DFT results

At the LDA level, W5B2Si (space group I4/mcm) shows a DOS within ~0.4 eV of EF of 0.526 states/eV per atom. At the r2SCAN level, ordered Zr0.5Ti0.5N (space group P2/m) (-1.2% uniaxial strain along [001]) shows a volume per atom of 10.8 Å³ per atom. At the PBE+U level, rubidium copper iron fluoride (RbCuFeF5) (space group Imma) shows a maximum local spin moment of 3.920 μB. According to PBE, indium sodium oxide (InNaO) (space group P4/mmm) (-1% biaxial strain in the (001) plane) has a DOS within ~0.2 eV of EF of 0.211 states/eV per atom and an average electron speed at the Fermi level of 6.174 10⁵ m/s. According to revPBE, InAlAsSb (space group R3m) (remark: doubtful) has a DOS within ~0.2 eV of EF of 0.026 states/eV per atom. At the LDA level, D022 TaAl3 shows a DOS within ~0.2 eV of EF of 0.167 states/eV per atom and an average electron speed at the Fermi level of 3.561 10⁵ m/s. At the PET-MAD-S 1.6 (machine-learned potential) level, palladium platinum cobalt oxide (PdPtCo2O4) (space group P2/m) (+0.75% biaxial strain in the (010) plane) shows a strain energy per atom of 1.899 meV per atom and an average in-plane normal stress (+ tensile, − compressive) of 3.973 GPa. According to PBE+U, barium vanadium oxide (BaV3O6) (space group R3m) has a net spin moment of 0.50 Bohr magnetons per atom. According to PBE, NiAuIn2 intermetallic (space group P2/m) (+1.5% biaxial strain in the (100) plane, other dimensions held) (remark: doubtful) has a strain energy per atom of 5.357 meV per atom. According to PBE, ordered Hf0.5Zr0.5O2 (space group I-4m2) has a static relative permittivity of 15.0. Measurements on Hf0.5Zr0.5O2 (alloy) find a static permittivity of 61 (10 nm film, 1 kHz, zero bias, oxygen-deficient (0.1 s ozone dose), mixed orthorhombic/tetragonal, small-signal capacitance). At the PBEsol level, Cl3 Cs1 Ge1 (space group Pm-3m) (on the lattice of CsGeBr3) shows a theoretical minimum direct energy gap of 1.269 eV. According to PBEsol, ordered PbZr0.5Ti0.5O3 (space group Amm2) (at 10 GPa) has a unit cell dimension a of 3.950 angstrom, a lattice parameter b of 7.884 angstrom, a lattice constant c of 8.071 angstrom, a density of 8.583 g cm⁻³, a nearest-neighbor distance averaged over all atoms of 2.039 angstrom and a shortest bond length from Zr to its first coordination sphere of 1.968 angstrom. At the vdW-DF level, MoCd6 intermetallic (space group Fm-3m) shows a net spin moment of 0.02 Bohr magnetons per atom. At the PBEsol level, C2 Hf1 Si1 (space group P-4m2) shows a volume per atom of 12.9 Å³ per atom. At the r2SCAN+rVV10 level, Fe3Co4 (space group R-3m) (+2.4% uniaxial strain along [11-20]) shows a DOS within ~0.2 eV of EF of 1.506 states/eV per atom. At the HSE06@PBE level, ordered Ga0.25Al0.75N (space group Cm) (-2.25% biaxial strain in the (001) plane) shows a theoretical minimum direct energy gap of 5.054 eV. As measured, Ga0.25Al0.75N (alloy, wurtzite, P63mc) has a band gap of 5.25 eV (film, 300 K, deep-UV photoluminescence). At the r2SCAN level, potassium lithium tin nitride (KLiSnN2) (space group P-4m2) (-1% biaxial strain in the (100) plane) shows a volume per atom of 16.9 Å³ per atom. At the PBEsol level, Fe2Co3Ni3 intermetallic (space group Fmmm) (-4.5% uniaxial strain along [010], other dimensions held) shows a nearest-neighbor distance averaged over all atoms of 2.404 angstrom, a shortest bond length from Fe to its first coordination sphere of 2.404 angstrom and a maximum first-shell Fe–neighbour separation r_max of 2.464 angstrom. At the PBE0@PBE level, InGa2N3 (space group P3m1) shows a theoretical minimum direct energy gap of 1.884 eV. At the PBEsol level, gold indium antimonide (Au4In7Sb) (space group Amm2) (-1.5% uniaxial strain along [010]) (remark: doubtful) shows a DOS within ~0.4 eV of EF of 0.323 states/eV per atom. At the HSE06@PBE level, a 2D sheet of ordered Mg0.5Cd0.5Cl2 (-1% uniaxial strain in its plane, at right angles to a shortest lattice vector) shows a CBM depth below vacuum of 3.07 eV. According to PBEsol, Li2 Nb1 O6 Sb1 (space group Amm2) has a directionally averaged hole effective mass (harmonic mean) of 2.507 m₀. At the PBEsol level, As2 O1 Sr4 (space group I4/mmm) shows a unit cell dimension a of 4.817 angstrom, a lattice constant c of 16.20 angstrom, a density of 4.560 g cm⁻³, a nearest-neighbor distance averaged over all atoms of 2.718 angstrom, a shortest bond length from Sr to its first coordination sphere of 2.409 angstrom and a maximum first-shell Sr–neighbour separation r_max of 3.093 angstrom. As measured, it has a = 4.831 Å. According to PBEsol+D3(BJ), 1T-SnSSe (+0.5% biaxial strain in the (0001) plane) has a volume per atom of 22.5 Å³ per atom. According to PBE, bismuth manganese iron oxide (Bi2MnFeO6) (space group R3) has a net spin moment of 0.10 Bohr magnetons per atom. According to PBEsol, Ge3Sn (space group P21/m) has a DOS within ~0.2 eV of EF of 0.141 states/eV per atom. At the HSE06@PBE level, Ag2 Mg1 Si1 Te4 (space group Fmm2) shows a theoretical electronic band gap of 1.38 eV. At the PET-OMat-S (machine-learned potential) level, Mn2STe (space group P-6m2) (+1.2% shear strain between [11-20] and [0001]) shows a strain energy per atom of 0.249 meV per atom and a τ_shear of 0.336 GPa. According to PBE, ordered Ga0.75Al0.25P0.5As0.5 (space group Cm) (-1.5% uniaxial strain along [001]) has a unit cell dimension a of 13.22 angstrom, a lattice parameter b of 3.995 angstrom, a lattice constant c of 6.782 angstrom, a density of 4.221 g cm⁻³, a nearest-neighbor distance averaged over all atoms of 2.403 angstrom and a shortest bond length from Al to its first coordination sphere of 2.387 angstrom. At the GLLB-SC level, a 2D sheet of tin selenide (SnSe) shows a theoretical electronic band gap of 1.23 eV. At the HSE06@PBE level, ordered Cd0.75Hg0.25Te (space group Cm) (-1% biaxial strain in the (100) plane) shows a theoretical minimum direct energy gap of 1.023 eV. In the lab, Cd0.75Hg0.25Te (alloy, F-43m) shows an optical gap of 1.15 eV (film, electrodeposited as x = 0.72, annealed at 300 C with Hg loss, optical absorption). At the PBEsol level, ordered Cd0.5Zn0.5S0.5Se0.5 (space group Pmm2) (at 0.5 GPa) shows a unit cell dimension a of 3.991 angstrom, a lattice parameter b of 4.044 angstrom, a lattice constant c of 5.774 angstrom, a density of 5.146 g cm⁻³, a nearest-neighbor distance averaged over all atoms of 2.414 angstrom and a shortest bond length from Se to its first coordination sphere of 2.437 angstrom.